r2SCAN gives Zr₂Co₂Ni [Immm] (+1.6% biaxial strain in the (001) plane) an average DOS within approximately ±0.2 eV of the Fermi level of 1.091 states/eV per atom, a total energy per atom referenced to zero strain of 4.234 meV per atom and a ⟨σ∥⟩ (tension positive) of 2.910 GPa.

r2SCAN predicts that PbMnZnF₆ [P312] has a maximum site-projected spin moment of 4.606 μ_B.

GW (G₀W₀@r2SCAN) gives C₂₈H₃₂ZnO₉ [C2] (on the lattice of C28H32CdO9) a calculated direct band gap of 5.088 eV.

BEEF-vdW gives Rb₃SbTe₄ [I4̄3m] an electron effective mass of 0.57 m_e.

PET-OMat-S (machine-learned potential) predicts that Sc₄GaC₂Sb [P6̄m2] (remark: without LO-TO splitting) has a highest Γ-point phonon frequency of 525 1/cm.

HSE06 gives stannite-type CuMn2InSe4 [I-42m] (+0.5% uniaxial strain along [110]) a net spin moment of 0.0 μ_B/atom.

PET-OMat-S (machine-learned potential) predicts that Mg3Y3Au2Cu [P-62m] has a cell volume per atom of 22 Å³ per atom.

r2SCAN gives Zr₂N₂Te [Immm] (+3% biaxial strain in the (001) plane) a median energy of optical transitions of 4.135 eV, a total energy per atom referenced to zero strain of 26.47 meV per atom and a ⟨σ∥⟩ (tension positive) of 7.084 GPa.

HSE06+D3(BJ) gives GeSeTe [Immm] (at 1.5 GPa) a cell volume per atom of 27 Å³ per atom.

r2SCAN+rVV10 predicts that AuCoO₂ [P6₃/mmc] (-2.25% uniaxial strain along [0001], other dimensions held) has a total energy per atom referenced to zero strain of 8.728 meV per atom and a uniaxial stress σ (positive in tension) of -11.88 GPa.

HSE06 gives Pb₃CdTe₄ [R3̄m] (-2.4% biaxial strain in the (0001) plane) an electron effective mass of 0.18 m_e.

r2SCAN+rVV10 predicts that Zr₃TaSe₈ [R3̄m] has a cell parameter a of 7.412 Å, a cell length c of 19.08 Å, a volumetric mass density of 5.962 g cm⁻³ and a ⟨dNN⟩ of 2.636 Å.

HSE06 gives Y2GaAl4Si [Amm2] (-0.75% biaxial strain in the (001) plane) a calculated energy gap of 0.0 eV.

DD-RSH-CAM predicts that CsOsF₆ [R3̄m] (+1% uniaxial strain along [1-100]) has a net spin moment of 0.4 μ_B/atom.

r2SCAN+SOC predicts that UReB₃ [P6₃/mmc] (+2.4% uniaxial strain along [11-20]) has a cell volume per atom of 12 Å³ per atom. In experiments on unstrained UReB3 (P63/mmc), the volume is 11.40 Å³/atom (diffraction).

LDA gives Cd₄SSe₂Te [I4̄2m] an electron effective mass of 0.05 m_e.

r2SCAN+rVV10 gives Ni₆AlGaSi₄ [P6/mmm] a calculated energy gap of 0.0 eV.

PET-MAD-S 1.6 (machine-learned potential) gives LiBi [P6₃/mmc] a formation energy from the elements of -0.2 eV per atom.

r2SCAN gives Na₃ScCl₆ [R3] (remark: doubtful) a hole effective mass mh* harmonically averaged over directions of 1.895 m_e.

PET-OMAD-S (machine-learned potential) predicts that Bi₅CN₄ [I4/m] has a min. optical phonon freq. at Γ (imag. as negative) of -129.4 1/cm.

PBEsol gives MgHg₃S₂Se₂ [Fmm2] a cell volume per atom of 26 Å³ per atom.

MACE-MPA-0 (machine-learned potential) gives BaNiCu₂ [R3m] (+2% biaxial strain in the (0001) plane, other dimensions held) a total energy per atom referenced to zero strain of 8.568 meV per atom and a ⟨σ∥⟩ (tension positive) of 3.031 GPa.

HSE06 gives Sc₂CoIn₈ [P4/mmm] an incompressibility of 73 GPa.

PBEsol gives Co₂Pd₆Ni [Fmmm] (+1.5% biaxial strain in the (001) plane) a net spin moment of 0.7 μ_B/atom.

r2SCAN0+SOC predicts that La2Mo4O15 [P21/c] (+0.5% biaxial strain in the (001) plane) has a calculated direct band gap of 5.749 eV.

r2SCAN gives PtGe [P6₃/mmc] a ΘD (elastic) of 258.6 K. Measurements on PtGe (orthorhombic MnP-type, Pnma) find a Debye temperature of 274 K (ceramic, calorimetric, low-temperature specific heat fit below 6 K).

HSE06 gives SrSn₅Te₆ [C2/m] a calculated energy gap of 0.7 eV.

PBEsol predicts that LiSn₂Cl₅ [P1] (+2% biaxial strain in the (001) plane) has a longest Cl bond length in the first coordination shell of 3.120 Å and a perpendicular strain ε⊥ along the (001) normal of -0.873 %.

HSE06+D3 predicts that PF₃ [Ama2] (at 2 GPa) has an electron effective mass of 2.03 m_e.

optB86b-vdW predicts that Zr₃Ni₄Si₃Ge [Imm2] (-1% biaxial strain in the (001) plane) has a calculated energy gap of 0.0 eV.

PBEsol gives inverse spinel Mg₂TiO₄ [Imma] (+1.5% biaxial strain in the (001) plane) a longest Ti bond length in the first coordination shell of 2.013 Å and a perpendicular strain ε⊥ along the (001) normal of -1.761 %.

PBEsol predicts that CoCu4Al7 [Cmm2] has a cell volume per atom of 14 Å³ per atom.